Volume, by material and method

RbInW2O8 (P-3m1): calculated: PET-OMat-S (machine-learned potential) 20.35 Å³/atom; DFT (PBEsol) 18.94 Å³/atom; DFT (r2SCAN) 18.88 Å³/atom; hybrid DFT (HSE06) 19.49 Å³/atom | expt.: 18.70 Å³/atom (diffraction)
Ag10Te4Br3 (Cmcm): calculated: DFT (r2SCAN) 24.85 Å³/atom | expt.: 24.45 Å³/atom (293 K, diffraction)
C2H9N4O4PS (P-1): calculated: r2SCAN+rVV10 9.93 Å³/atom | expt.: 10.34 Å³/atom (295 K, diffraction)
CuAsSe (Pbcn): calculated: DFT (PBEsol) 20.96 Å³/atom; DFT (r2SCAN) 21.4 Å³/atom; PET-OMat-S (machine-learned potential) 22.02 Å³/atom; r2SCAN+rVV10 21.08 Å³/atom | expt.: 21.29 Å³/atom (diffraction)
KLiSe (P4/nmm): calculated: DFT (PBE) 24.9 Å³/atom; PBEsol+D3(BJ) 22.26 Å³/atom; hybrid DFT (HSE06) 24.41 Å³/atom; DFT (PBEsol) 23.8 Å³/atom; PET-MAD-S 1.6 (machine-learned potential) 24.44 Å³/atom; r2SCAN+rVV10 23.91 Å³/atom; PET-OMat-S+D3(BJ) (machine-learned potential) 23.28 Å³/atom; DFT-LDA 22.45 Å³/atom | expt.: 24.62 Å³/atom (diffraction)
vacancy-ordered double perovskite Rb2PtI6: calculated: SevenNet-0+D3(BJ) (machine-learned potential) 38.04 Å³/atom; DFT (r2SCAN) 40.89 Å³/atom; LAK 41.42 Å³/atom; BLYP 43.66 Å³/atom; DFT (PBEsol) 38.44 Å³/atom; DFT-LDA 35.61 Å³/atom; rev-vdW-DF2 38.88 Å³/atom; DFT (PBE) 42.76 Å³/atom | expt.: 39.20 Å³/atom (diffraction)
Nd2V2O4(SeO3)4·H2O (C2/c): calculated: DFT (r2SCAN) 13.34 Å³/atom | expt.: 13.22 Å³/atom (293 K, diffraction)
C7H11NO4 (P21): calculated: r2SCAN+D3(BJ) 7.822 Å³/atom; HSE06+D3(BJ) 8.021 Å³/atom; PET-OMAD-S+D3(BJ) (machine-learned potential) 7.799 Å³/atom; r2SCAN+rVV10 7.72 Å³/atom; rVV10 7.887 Å³/atom | expt.: 8.09 Å³/atom (100 K, diffraction)